{"formula": "EuAu5", "sg": "No. 191", "xc": "PBE", "largest spin moment on one atom [μB]": 6.747, "lab value": "ordered moment = 7 μB (single crystal, for Eu, 2 K, saturation magnetisation)"}
{"formula": "NiPS3", "sg": "No. 12", "case": "2D form, 1 ML", "xc": "r2SCAN", "remark": "not the ground state", "largest spin moment on one atom [μB]": 1.412}
{"formula": "L12 Fe3Ge (111)", "case": "6.2 Å slab", "xc": "revPBE", "largest spin moment on one atom [μB]": 2.325}
{"formula": "Na2Cu2TeO6", "sg": "No. 12", "xc": "PBEsol", "largest spin moment on one atom [μB]": 0.543}
{"formula": "NaMnSb", "sg": "No. 129", "xc": "PW91", "largest spin moment on one atom [μB]": 3.927, "lab value": "ordered moment = 4.08 μB (PbFCl type, for Mn, extrapolated to 0 K)"}
{"formula": "MgMnS2", "sg": "No. 6", "xc": "LDA", "largest spin moment on one atom [μB]": 4.294}
{"formula": "Zn2VAsO7", "sg": "No. 8", "case": "Br on the O site (site 3 of 5), site fraction 1/21", "xc": "PBEsol", "remark": "doubtful", "largest spin moment on one atom [μB]": 0.892}
{"formula": "CdMnTe2 (11-20)", "sg": "No. 164", "case": "8.1 Å slab", "xc": "LDA", "largest spin moment on one atom [μB]": 4.172}
{"formula": "ordered Mo0.5W0.5S0.5Se1.5", "sg": "No. 156", "case": "neutral missing W atom, 24-site supercell", "xc": "LDA", "largest spin moment on one atom [μB]": 0.001}
{"formula": "ordered In0.5Al0.5P", "sg": "No. 156", "case": "neutral missing In atom (site 1 of 2), 32-site supercell", "xc": "PBE+D4", "largest spin moment on one atom [μB]": 0.292}
{"formula": "CoNiF4 (010)", "sg": "No. 65", "case": "6.7 Å slab", "xc": "PBE", "largest spin moment on one atom [μB]": 2.713, "density of states within about 0.2 eV of the Fermi level [states/eV per atom]": 0.675, "spin polarisation near the Fermi level [%]": -100}
{"formula": "Na3CoF6", "sg": "Fm-3m", "xc": "MS2", "largest spin moment on one atom [μB]": 3.200}
{"formula": "AlPS4", "sg": "No. 23", "case": "I on the S site, with 4.17% iodine", "xc": "rev-vdW-DF2", "largest spin moment on one atom [μB]": 0.208}
{"formula": "EuPd2Si2 (100)", "sg": "No. 139", "case": "4.2 Å slab", "xc": "PBE", "largest spin moment on one atom [μB]": 6.755}
{"formula": "MnCr2S4", "sg": "No. 141", "xc": "LDA", "largest spin moment on one atom [μB]": 3.764, "lab value": "MnCr2S4 (Fd-3m): ordered moment = 4.7 μB (powder, for Mn, 4.2 K, neutron diffraction)"}
{"formula": "MnBi2Se2Te2", "sg": "No. 166", "case": "2D form, 1 ML", "xc": "PBE+D3(BJ)", "largest spin moment on one atom [μB]": 4.272}
{"formula": "GaAl2N3", "sg": "No. 156", "case": "neutral missing Al atom (site 4 of 4), 48-site supercell", "xc": "PBEsol", "largest spin moment on one atom [μB]": 0.458}
{"formula": "tolbachite (CuCl2)", "case": "2D form, 2L", "xc": "PBE0", "largest spin moment on one atom [μB]": 0.655}
{"formula": "chalcopyrite CuInSe2", "case": "neutral Cu-on-In antisite, 32-site supercell", "xc": "AM05", "largest spin moment on one atom [μB]": 0.001}
{"formula": "Cr2Se2Te", "sg": "No. 160", "xc": "LDA", "largest spin moment on one atom [μB]": 3.036}
{"formula": "LiCuBr2", "sg": "No. 31", "case": "Cd on the Cu site, with 12.5% cadmium", "xc": "PBE", "largest spin moment on one atom [μB]": 0.192}
{"formula": "BP", "case": "O on the P site in a sheet, site fraction 1/16", "xc": "r2SCAN", "largest spin moment on one atom [μB]": 0.080}
{"formula": "HfZr2TiO8", "sg": "C222", "case": "N substituting for O (next to 1 Hf and 2 Zr), 12.5% N", "xc": "r2SCAN", "remark": "doubtful", "largest spin moment on one atom [μB]": 0.538}
{"formula": "ordered Ge1.5Si1.5N4", "sg": "No. 146", "case": "Al on the Ge site, site fraction 1/6", "xc": "LDA", "largest spin moment on one atom [μB]": 0.046}
{"formula": "B2 CoFe", "xc": "AM05", "largest spin moment on one atom [μB]": 2.724, "lab value": "ordered moment = 2.9 μB (for Fe, ordered alloy, neutron diffraction and magnetometer)"}
{"formula": "Ti3VO8", "sg": "Cm", "xc": "mBJ", "largest spin moment on one atom [μB]": 0.896}
{"formula": "Li2MgMn3O8", "sg": "R-3m", "xc": "PBE", "largest spin moment on one atom [μB]": 2.496, "lab value": "Li2MgMn3O8 (cation-ordered cubic spinel, P4332): ordered moment = 3 μB (powder, for Mn, 1.8 K, SQUID magnetisation isotherm up to 7 T)"}
{"formula": "NiHfO3", "sg": "No. 148", "xc": "r2SCAN0", "largest spin moment on one atom [μB]": 1.779}
{"formula": "ordered Hf0.5Ti0.5O2", "sg": "No. 4", "case": "neutral missing Ti atom, 24-site supercell", "xc": "PBEsol", "largest spin moment on one atom [μB]": 0.861}
{"formula": "ordered PbHf0.5Ti0.5O3", "sg": "No. 99", "case": "In on the Pb site, site fraction 1/6", "xc": "PBE", "remark": "doubtful", "largest spin moment on one atom [μB]": 0.176}
{"formula": "LiNbO3-type LiTaO3", "case": "Ru on the Ta site, site fraction 1/8", "xc": "PBEsol", "remark": "doubtful", "largest spin moment on one atom [μB]": 1.849}
{"formula": "ordered Sn0.5Ge0.5CrTe3", "case": "2D form", "xc": "PBEsol", "largest spin moment on one atom [μB]": 2.909}